DFT (PBEsol) run on monoclinic ZrTiMo2Si4 (Pm) finished: bulk modulus K = 184 GPa
DFT-LDA run on H4NBr phase III finished: ω_max(Γ) of the simulation cell = 3039 cm⁻¹
DFT (PBEsol) run on rhombohedral Zr2VMn (R-3m) finished: net magnetization = 0.00 Bohr magnetons per atom
r²SCAN-L run on B2 NiMn (Pm-3m), +0.8% uniaxial strain along [110] finished: net magnetization = 2.25 Bohr magnetons per atom
r2SCAN meta-GGA run on hexagonal LiO (P-62m) (remark: without LO-TO splitting) finished: ω_max(Γ) = 895 cm⁻¹ [measured: LiO (P63/mmc): highest zone-centre phonon 790 cm⁻¹ (powder, Raman)]
DFT (PBEsol) run on monoclinic K2ScBiTe4 (P2/m) finished: cell volume per atom = 33.8 Å³ per atom
r2SCAN meta-GGA run on rhombohedral AgRhSe2 (R-3m) finished: ΔHf = -0.30 eV atom⁻¹
r²SCAN+D4 run on Be4Se3O (P-43m) finished: εs = 9.7